First-principles data

Sn2SSe3 (space group P2/m) by DFT (LDA) => theoretical widest gap near the Fermi level 0.613 eV, theoretical gap between filled and empty levels 0.613 eV
Ga3Al3As5Sb (space group P1), neutral vacancy on the As sublattice (site 2 of 5), 24-atom simulation cell, with respect to the elemental phases by DFT-r2SCAN (remark: doubtful) => formation energy 3.94 eV
ordered Ga0.5Al0.5Sb (space group R3m), substitutional Zn on the Al site, site fraction 1/7 by DFT-PBEsol => lattice constant a 4.318 Å, lattice constant c 21.32 Å, mean distance from the doped site to its 4 nearest neighbours 2.603 Å, change in volume per atom -0.588 %
TaMoS3Se (space group P3m1), neutral Mo vacancy, 24-atom cell by DFT-PBEsol => density of states within about 0.4 eV of the Fermi level 0.626 states/eV per atom
InGa2P3 (space group P6_3mc), neutral antisite Ga on the P sublattice (next to 4 Ga), 36-atom simulation cell, with respect to the elemental phases by DFT-r2SCAN => formation energy 2.60 eV
(10-10)-oriented chromium trifluoride surface (space group R-3c), slab thickness = 7.1 Å by DFT-PBEsol => mean distance to the nearest neighbour 1.833 Å, distance between the film's outermost nuclei 7.928 Å, shortest distance between two atoms 1.735 Å
(010)-oriented TiGeSi surface (space group Fdd2), slab thickness = 6.4 Å by CHGNet 0.3.0 (machine-learned potential) => surface energy 0.89 J/m2
BiSbSeTe2 (space group R3m), two-dimensional structure, 2 monolayers by PBE+D3(BJ) => cleavage energy 0.49 J/m2
WMoTe4 (space group P21/m) by optB88-vdW => density of states within about 0.4 eV of the Fermi level 0.331 states/eV per atom
TaWCo4 (space group P-6m2) by DFT-PBEsol => density of states within about 0.4 eV of the Fermi level 1.464 states/eV per atom
IrPt (space group R-3m), neutral vacancy on the Ir sublattice, in the iridium-rich limit, using a cell of 32 atoms by PET-OMat-S (machine-learned potential) => formation energy 1.06 eV
(110)-oriented zinc-blende cadmium sulphide surface, slab thickness = 6.3 Å by DFT-PBE => electron affinity 4.15 eV [experiment: CdS (P63mc): electron affinity 4.5 eV]
KCd4P3 (space group R-3m), neutral vacancy on the K sublattice, referenced to the elemental phases, 32 atoms per supercell, biaxial ε_∥ = -3% in (0001) by DFT-PBEsol => formation energy 1.91 eV
ordered W0.5Mo0.5SSe (space group Cm), two-dimensional structure, 2 monolayers by HSE06@PBE => theoretical band gap 1.69 eV [experiment: W0.5Mo0.5SSe (alloy, P63/mmc): optical gap 1.74 eV (nanostructure, UV-Vis absorbance)]
ZnRh2O4 (space group Fd-3m) by MACE-MPA-0 (machine-learned potential) => formation energy -1.05 eV/atom
MgZnSe2 (space group R3m), (11-20) surface, 10.2 Å film by DFT (LDA) => ionization potential 5.95 eV